First-principles data

Task: estimate the PBE result for the InGaS3(10-10) surface [R32] (3.7 Å film).
Answer: calculated VBM–CBM gap 1.90 eV
Experiment gives bulk InGaS3 (P61) a band gap of 2.73 eV (imaging spectroscopic ellipsometry).

Task: estimate the HSE06@PBE result for a 2D form of HfZrSe4 [P2_1/m] (2 layers) (remark: doubtful: the step to a band edge, which was taken from another method's bands, may not hold here).
Answer: calculated VBM–CBM gap 1.14 eV

Task: estimate the PBE result for EuAl2Si2 [P-3m1].
Answer: calculated VBM–CBM gap 0.00 eV

Task: estimate the HSE06@PBE result for a sheet of 3R-MoS2 [R3m] (3 layers) (remark: doubtful: the step to a band edge, which was taken from another method's bands, may not hold here).
Answer: calculated VBM–CBM gap 1.62 eV

Task: estimate the PBE+D3(BJ) result for the CsCd4P3(11-20) surface [R-3m] (8.7 Å film).
Answer: calculated VBM–CBM gap 0.69 eV

Task: estimate the LDA+U result for a (0 0 1) slab of TiO2 (titanium dioxide) [Pnma] (4.5 Å film).
Answer: calculated VBM–CBM gap 2.37 eV
As measured, bulk TiO2 (anatase, I41/amd) has a band gap of 3.2 eV (bulk value).

Task: estimate the HSE06@PBE result for the (010) surface of Mg2Be4P3N [Cm] (7.0 Å film).
Answer: calculated VBM–CBM gap 2.12 eV

Task: estimate the LDA result for the alpha-iron(1 1 0) surface (17.7 Å film).
Answer: calculated VBM–CBM gap 0.00 eV
In experiments on bulk Fe (Im-3m), the band gap is 0 eV (a metal, no gap).

Task: estimate the PBE0@PBE result for the MgZnO2(11-20) surface [R3m] (8.1 Å film).
Answer: calculated VBM–CBM gap 4.45 eV
As measured, Mg0.5Zn0.5O (alloy) has a band gap of 4.5 eV (film, metastable solid solution).

Q: What does RPBE give for TiPtSi2 [Pmn2_1]?
A: The calculated VBM–CBM gap is 0.00 eV.

Task: estimate the HSE06 result for a sheet of AlGa5Se6.
Answer: calculated VBM–CBM gap 2.81 eV

Q: What does PBE+D3(BJ) give for ScB5N6 [Amm2]?
A: The calculated VBM–CBM gap is 2.39 eV.

Task: estimate the LDA result for Sn2PbSi [P2_1/m].
Answer: calculated VBM–CBM gap 0.00 eV

Task: estimate the PBE+D3(BJ) result for the MgPb(1 0 0) surface [Pmma] (8.0 Å film).
Answer: calculated VBM–CBM gap 0.00 eV

Q: What does PBEsol+D3 give for chalcopyrite copper aluminum ditelluride?
A: The calculated VBM–CBM gap is 0.96 eV.
Measurements on it find a band gap of 2.06 eV (approximate).

Task: estimate the SCAN result for a 2D form of AuBr (gold(I) bromide) [P4_2/ncm] (2 layers).
Answer: calculated VBM–CBM gap 1.76 eV

Q: What does HSE06@PBE give for Ag2Se (silver selenide) [Cmcm]?
A: The calculated VBM–CBM gap is 1.26 eV.
Experimentally, Ag2Se (P212121) has a band gap of 0.08 eV (293 K).

Q: What does HSE06@PBE give for the (10-10) surface of wurtzite InP [P63mc] (3.6 Å film)?
A: The calculated VBM–CBM gap is 2.42 eV.
In the lab, InP (P63mc) shows a band gap of 1.42 eV (nanostructure, 300 K, photoluminescence).

Task: estimate the rev-vdW-DF2 result for a 2D form of NbHfSe2Te2 [P2/m] (1 layer).
Answer: calculated VBM–CBM gap 0.00 eV

Task: estimate the HSE06 result for Li2VBiO6 [R3].
Answer: calculated VBM–CBM gap 2.40 eV

Task: estimate the r2SCAN result for the alpha-cristobalite-like carbon dioxide(0 0 1) surface (9.9 Å film).
Answer: calculated VBM–CBM gap 6.27 eV

Task: estimate the r2SCAN result for NaBiO2 [P2_1/m].
Answer: calculated VBM–CBM gap 1.87 eV

Task: estimate the PBE+D3(BJ) result for a sheet of WMoSe4 [Pmma] (1 layer).
Answer: calculated VBM–CBM gap 1.52 eV
As measured, Mo0.5W0.5Se2 (monolayer, P63/mmc) has an optical gap of 1.63 eV (monolayer, 12 K, photoluminescence).

Task: estimate the PBEsol result for the CdHgS2(11-20) surface [P3m1] (6.2 Å film).
Answer: calculated VBM–CBM gap 1.66 eV